| Crystal | Symmetry | Case | expt. | Theory | Remark | Result |
|---|---|---|---|---|---|---|
| ordered Si0.3Ge0.7 | R3m | - | - | PET-OMAD-S (machine-learned potential) | - | elastic constant C44 38.29 GPa; Poisson's ratio (Hill average) 0.247; Vickers hardness (empirical estimate) 6.518 GPa; longitudinal speed of sound in a polycrystal 5.335 km/s; transverse speed of sound in a polycrystal 3.093 km/s; elastic Debye temperature 365.8 K |
| LaSc3N4 | Cmmm | - | - | r2SCAN meta-GGA | - | calculated smallest direct gap 0.304 eV |
| ordered In0.2Al0.8P | R3m | -3% [0001] uniaxial strain, lateral dimensions fixed | - | DFT (PBEsol) | - | calculated smallest direct gap 1.872 eV |
| scandium(III) oxide | R-3 | - | - | rigid-ion Morse (force field) | - | energy relative to the R-3c structure 97.79 meV/atom |
| lithium chromium oxide | C2/m | - | - | DFT-LDA | - | density 4.684 g/cm³; mean distance to the nearest neighbour 1.971 Å; lattice constant a 4.740 Å; lattice constant b 2.867 Å; lattice constant c 5.009 Å; β of the conventional cell 108.7 ° |
| LuAlNb2O8 | Cm | - | - | DFT (PBEsol) | doubtful: it includes the strain energy of another functional's geometry | formation energy -2.96 eV per atom |
| PbSrSn2O6 | P4/mmm | - | - | DFT (PBE) | - | mean electron effective mass 0.21 electron masses |
| PbHfCl6 | Pmma | - | - | vdW-DF-cx | doubtful | density of states within about 0.4 eV of the Fermi level 0.299 states/eV per atom |
| ordered Hf0.5Zr0.5SeTe | - | freestanding sheet, biaxial in-plane strain ε = +1.5% | - | DFT (PBEsol) | doubtful | density of states within about 0.2 eV of the Fermi level 0.182 states/eV per atom |
| Sb2Se3 | Pnma | - | smallest direct gap = 1.17 eV (orthorhombic, 298 K) | RPBE+D3 | - | calculated smallest direct gap 0.866 eV |
| BaHI | P4/nmm | +1.12% shear strain between [100] and [001] | - | DFT-LDA | - | lowest optical phonon at the zone centre (negative if imaginary) 64.67 cm⁻¹; mean electronic relative permittivity 5.019; long-wavelength refractive index (mean over directions) 2.240 |
| VSeTe | - | sheet, on the lattice of MoSeTe | - | DFT (PBE) | - | largest spin moment on one atom 0.954 μB |
| PdPtAl4 | R-3m | at 7.5 GPa | - | DFT (PBE) | - | lattice constant a 4.133 Å; lattice constant c 20.21 Å; density 6.823 g/cm³; mean distance to the nearest neighbour 2.529 Å; mean distance from the Pt site to its 8 nearest neighbours 2.530 Å |
| wurtzite boron phosphide | P63mc | - | BP (F-43m): smallest direct gap = 4.25 eV (film, photo- and electroreflectance) | DFT (PBE) | - | calculated smallest direct gap 2.748 eV |
| chromium(VI) oxide | Ama2 | ε_biax = -3.6% in the (001) plane | - | PBE+D3(BJ) | doubtful: the k-points may have missed a band edge, or a crossing of bands | mean electron effective mass 5.14 electron masses |
| ordered MoSe1.75S0.25 | - | freestanding sheet, biaxial in-plane strain ε = +1% | - | MS2 | - | calculated band gap 1.48 eV |